First-principles data

compound & symmetry & functional & volume per atom [Å^3/atom] & experiment \\
\hline
Mg3Rh2F12 & No. 113 & DFT (r2SCAN) & 11.6 & - \\
TlGa26SbAs26 & No. 216 & DFT-PBEsol & 23.1 & - \\
Co4IrPt4 & C2/m & DFT (r2SCAN) & 13.6 & - \\
ZnMoPoO6 & P21212 & hybrid DFT (HSE06) & 13.6 & - \\
Na3Hf3W8N16 & No. 164 & r2SCAN+rVV10 & 11.2 & - \\
Ba2ZrSe2S2 & No. 62 & DFT (r2SCAN) & 32.6 & - \\
thallium tantalum selenide (Tl3TaSe4) & No. 217 & r2SCAN+rVV10 & 30.6 & - \\
CaV2O6 & C2/m & r2SCAN+U & 14.2 & - \\
TlCa2W2ReO12 & No. 15 & DFT (r2SCAN) & 14.4 & - \\
LaNi2P2 & I4/mmm & DFT (r2SCAN) & 16.0 & volume = 15.47 Å³/atom (diffraction) \\
Y3MgN & Pm-3m & DFT (r2SCAN) & 23.2 & - \\
Li2CdSiTe3Se & No. 8 & HSE06+D3 & 26.7 & - \\
Ta2ZnC & No. 164 & DFT-PBEsol & 14.0 & - \\
RhBi3 & No. 62 & r2SCAN+rVV10 & 26.9 & - \\
CrMoAs22Te12Se24 & P1 & r2SCAN+rVV10 & 25.8 & - \\
Co6Ta2O9(TeO3)2 & No. 155 & r2SCAN+U+rVV10 & 12.3 & - \\
ordered In0.5Al0.5P & No. 31 & DFT (r2SCAN) & 23.0 & - \\
KLiO & No. 62 & hybrid DFT (HSE06) & 15.1 & - \\
ReRh & No. 51 & DFT (r2SCAN) & 14.1 & - \\
Zn10PdO12 & C2/m & hybrid DFT (HSE06) & 10.2 & - \\
ZnIn2SnP4 & No. 121 & DFT (r2SCAN) & 24.2 & - \\
Sr6Ge5N2 & No. 59 & DFT (r2SCAN) & 25.4 & - \\
LiIn2AlSb2Te2 & No. 115 & r2SCAN+rVV10 & 32.1 & - \\
Sr2Th3Si3C & No. 193 & DFT (r2SCAN) & 25.8 & - \\